When NiCuAl2 in P4/mmm is calculated with GGA-PBEsol, the density of states within about 0.2 eV of the Fermi energy is 0.231 states/eV per atom and the average Fermi velocity is 8.868 10⁵ m/s.
When Hf2Li in I4/mmm (on the lattice of Hf2Ag) is calculated with DFT-LDA, the density of states within about 0.2 eV of the Fermi energy is 0.574 states/eV per atom and the average Fermi velocity is 4.050 10⁵ m/s.
We ran GGA-PBEsol on Mn$_2$Co$_3$Ni$_3$ in Pmm2 (+4.5% shear strain between [100] and [001]) and found that its density of states within about 0.2 eV of the Fermi energy is 1.435 states/eV per atom, its spin polarisation of the electronic states near the Fermi level is 46.04 %, its largest local magnetic moment (spin contribution) is 2.435 μB, its energy difference ΔE with respect to the unstrained lattice is 11.62 meV per atom and its τ is 7.936 GPa.
When WNiAl$_2$ in Fm$\bar{3}$m is calculated with r²SCAN, the density of states within about 0.2 eV of the Fermi energy is 0.769 states/eV per atom and the average Fermi velocity is 3.990 10⁵ m/s.
When tetragonal perovskite SRO in I4/mcm (+3% uniaxial strain along [110], other dimensions held) is calculated with PW91, the density of states within about 0.2 eV of the Fermi energy is 0.438 states/eV per atom, the spin polarisation of the electronic states near the Fermi level is -40.54 % and the largest local magnetic moment (spin contribution) is 1.324 μB. In experiments on SrRuO3 (Pnma), the ordered moment is 1.4 μB (for Ru, at a low temperature, by neutron diffraction, on a powder).
When yttrium cobaltite (YCoO$_3$) in P4mm (at 6 GPa) is calculated with GGA-PBE (remark: doubtful), the density of states within about 0.2 eV of the Fermi energy is 0.306 states/eV per atom.
When Ir$_2$Pd$_2$AlAs in P4mm is calculated with LAK, the density of states within about 0.2 eV of the Fermi energy is 0.471 states/eV per atom.
When Fe$_2$OSe in R$\bar{3}$m is calculated with GGA-PBEsol (remark: not the ground state), the density of states within about 0.2 eV of the Fermi energy is 0.869 states/eV per atom, the average Fermi velocity is 2.298 10⁵ m/s, the spin polarisation of the electronic states near the Fermi level is -43.11 % and the largest local magnetic moment (spin contribution) is 2.898 μB.
We ran GGA-PBEsol on ZrTaCN in P4/mmm (+1.6% uniaxial strain along [001], other dimensions held) and found that its density of states within about 0.2 eV of the Fermi energy is 0.333 states/eV per atom, its average Fermi velocity is 8.591 10⁵ m/s, its energy difference ΔE with respect to the unstrained lattice is 4.975 meV per atom and its σ$_{uniaxial}$ (tensile > 0) is 9.087 GPa.
We ran GGA-PBEsol on Ag$_2$Cu$_3$ in R$\bar{3}$m (+2.25% shear strain between [1-100] and [0001]) and found that its density of states within about 0.2 eV of the Fermi energy is 0.283 states/eV per atom, its energy difference ΔE with respect to the unstrained lattice is 0.826 meV per atom and its τ is 0.778 GPa.
We ran GGA-PBEsol on V$_2$NbN$_3$ in P$\bar{6}$ (+2.25% biaxial strain in the (0001) plane, other dimensions held) and found that its density of states within about 0.2 eV of the Fermi energy is 0.278 states/eV per atom, its energy difference ΔE with respect to the unstrained lattice is 22.03 meV per atom and its mean in-plane normal stress in the tension-positive convention is 15.46 GPa.
We ran GGA-PBE on Ti$_2$S$_3$Se in P3m1 and found that its density of states within about 0.2 eV of the Fermi energy is 0.225 states/eV per atom.
When NaVO$_2$S in P4/mmm is calculated with WC (remark: doubtful), the density of states within about 0.2 eV of the Fermi energy is 0.109 states/eV per atom.
We ran GGA-PBE on a sheet of FeVSe$_2$Te$_2$ (remark: doubtful) and found that its density of states within about 0.2 eV of the Fermi energy is 0.334 states/eV per atom.
When K$_2$TaBiO$_6$ in Amm2 is calculated with r2SCAN+D3(BJ)-ATM (remark: doubtful), the density of states within about 0.2 eV of the Fermi energy is 0.073 states/eV per atom.
When Hf$_2$TiN$_3$ in Immm (-3% biaxial strain in the (010) plane) is calculated with GGA-PBEsol, the density of states within about 0.2 eV of the Fermi energy is 0.349 states/eV per atom, the energy difference ΔE with respect to the unstrained lattice is 45.75 meV per atom and the mean in-plane normal stress in the tension-positive convention is -24.53 GPa.
When A-type Pr2O3 in P-3m1 (+1% biaxial strain in the (10-10) plane) is calculated with GGA-PBE, the density of states within about 0.2 eV of the Fermi energy is 1.893 states/eV per atom, the spin polarisation of the electronic states near the Fermi level is 100 %, the largest local magnetic moment (spin contribution) is 1.876 μB, the energy difference ΔE with respect to the unstrained lattice is 1.014 meV per atom and the mean in-plane normal stress in the tension-positive convention is 1.070 GPa.
We ran SCAN on BaInAs in P6$_3$/mmc and found that its density of states within about 0.2 eV of the Fermi energy is 0.491 states/eV per atom.
When L10 PtZn in P4/mmm (+1% biaxial strain in the (001) plane) is calculated with MS2, the density of states within about 0.2 eV of the Fermi energy is 0.219 states/eV per atom and the average Fermi velocity is 10.76 10⁵ m/s.
We ran LAK on AgBiPI in Pm (at 1.5 GPa) (remark: doubtful) and found that its density of states within about 0.2 eV of the Fermi energy is 0.234 states/eV per atom.
When HfPdGe$_2$Si$_2$ in C2 (at 5 GPa) is calculated with DFT-LDA, the density of states within about 0.2 eV of the Fermi energy is 0.496 states/eV per atom.
When PdNi in P-3m1 (-2% biaxial strain in the (0001) plane) is calculated with r²SCAN, the density of states within about 0.2 eV of the Fermi energy is 1.572 states/eV per atom, the average Fermi velocity is 2.539 10⁵ m/s, the spin polarisation of the electronic states near the Fermi level is -74.79 % and the largest local magnetic moment (spin contribution) is 0.891 μB.
We ran rVV10 on TiBiI in P3m1 (at 1 GPa) and found that its density of states within about 0.2 eV of the Fermi energy is 1.415 states/eV per atom and its average Fermi velocity is 1.409 10⁵ m/s.
We ran GGA-PBE on rock salt cadmium telluride in Fm$\bar{3}$m and found that its density of states within about 0.2 eV of the Fermi energy is 0.442 states/eV per atom and its average Fermi velocity is 5.390 10⁵ m/s.
We ran SCAN on PtSeTe in P3m1 (+2% uniaxial strain along [1-100]) and found that its density of states within about 0.2 eV of the Fermi energy is 0.282 states/eV per atom and its average Fermi velocity is 5.018 10⁵ m/s.
We ran PBE+D3(BJ) on MoVS$_2$Se$_2$ in P$\bar{6}$m2 (-0.75% biaxial strain in the (0001) plane) and found that its density of states within about 0.2 eV of the Fermi energy is 0.437 states/eV per atom, its spin polarisation of the electronic states near the Fermi level is -39.83 %, its largest local magnetic moment (spin contribution) is 0.624 μB, its energy difference ΔE with respect to the unstrained lattice is 1.608 meV per atom and its mean in-plane normal stress in the tension-positive convention is -1.724 GPa.
We ran GGA-PBEsol on Fe$_2$PtPd$_3$Ni$_2$ in Pmm2 and found that its density of states within about 0.2 eV of the Fermi energy is 0.857 states/eV per atom, its spin polarisation of the electronic states near the Fermi level is -57.79 % and its largest local magnetic moment (spin contribution) is 3.122 μB.
We ran vdW-DF-cx on MoTiTe$_4$ in P4/mmm (+1.5% biaxial strain in the (001) plane, other dimensions held) and found that its density of states within about 0.2 eV of the Fermi energy is 1.126 states/eV per atom, its spin polarisation of the electronic states near the Fermi level is 6.19 % and its largest local magnetic moment (spin contribution) is 1.384 μB.
When RhPd in R$\bar{3}$m (+2.25% biaxial strain in the (0001) plane) is calculated with GGA-PBEsol, the density of states within about 0.2 eV of the Fermi energy is 1.684 states/eV per atom, the average Fermi velocity is 3.275 10⁵ m/s and the mean in-plane normal stress in the tension-positive convention is 9.234 GPa.
When InGa$_3$N$_3$As in P3m1 (+2.4% uniaxial strain along [0001]) is calculated with MS2, the density of states within about 0.2 eV of the Fermi energy is 0.110 states/eV per atom.
We ran DFT-LDA on TiNbN$_2$ in P4/mmm (+1% uniaxial strain along [001], other dimensions held) and found that its density of states within about 0.2 eV of the Fermi energy is 0.430 states/eV per atom, its average Fermi velocity is 8.411 10⁵ m/s, its energy difference ΔE with respect to the unstrained lattice is 2.035 meV per atom and its σ$_{uniaxial}$ (tensile > 0) is 7.210 GPa.
We ran DFT-LDA on a sheet of SnHgSeTe and found that its density of states within about 0.2 eV of the Fermi energy is 0.346 states/eV per atom.